When Co3Ag3Sn2 (Pmm2) is calculated with DFT (PBE), the longest distance from Sn to its first shell of neighbours is 3.096 Å.

We ran DFT (r2SCAN) on VTa₃N₄O₄ (No. 8) (-3% uniaxial strain along [010]) and found that its longest distance from Ta to its first shell of neighbours is 2.290 Å and its mean transverse strain is 0.911 %.

When Ca3ScMnO6 (C2/c) is calculated with PBE+U, the lattice constant a is 8.832 Å, the lattice constant b is 9.381 Å, the lattice constant c is 6.646 Å and the β of the conventional cell is 91.90 °.

When AlInO₃ (No. 155) is calculated with DFT (r2SCAN), the volume is 10.6 Å³ per atom.

When ordered Sn₀.₅Si₄.₅C (No. 143) is calculated with HSE06@PBE, the calculated smallest direct gap is 1.753 eV.

When AlPO₄ (No. 82) (-1.5% biaxial strain in the (001) plane) is calculated with DFT (r2SCAN) (remark: doubtful), the hole mass (harmonic mean over directions) is 5.284 m_e.

We ran rigid-ion Morse (force field) on Ba2ZrTiO6 (Pmm2) (at 6 GPa) (remark: doubtful) and found that its volume is 13.4 Å³ per atom.

When Sc3AlN (Pm-3m) is calculated with PET-OMat-S (machine-learned potential), the volume is 17.3 Å³ per atom.

When Ag₂MgSiS₄ (No. 82) is calculated with DFT (PBEsol), the volume is 21.0 Å³ per atom.

We ran PBE+D3(BJ) on W4S5Se3 (P3m1) (-3% biaxial strain in the (0001) plane) and found that its calculated band gap is 0.73 eV.

We ran hybrid DFT (HSE06) on a 2D sheet of ordered SiAs₀.₅P₀.₅ (remark: doubtful) and found that its ionization energy is 6.18 eV.

We ran WC on Al₂LuLaO₆ (No. 155) and found that its calculated band gap is 4.83 eV.

We ran DFT (PBEsol) on Zr3Hg (Pm-3n) and found that its density is 9.347 g/cm³, its mean distance to the nearest neighbour is 2.843 Å, its lattice constant a is 5.523 Å and its mean distance from the Hg site to its 12 nearest neighbours is 3.088 Å. As measured, it has a = 5.56 Å (diffraction).

When Li2MnF4 (Cmmm) (-2% biaxial strain in the (001) plane) is calculated with PBE+U, the largest spin moment on one atom is 4.684 μB.

We ran PBE0 on LuCaNH₂ (No. 187) (remark: doubtful: the step to a band edge, which was taken from another method's bands, may not hold here) and found that its calculated band gap is 1.61 eV.

When SnZnPAs (No. 24) is calculated with PBE+D3(BJ), the calculated smallest direct gap is 0.173 eV.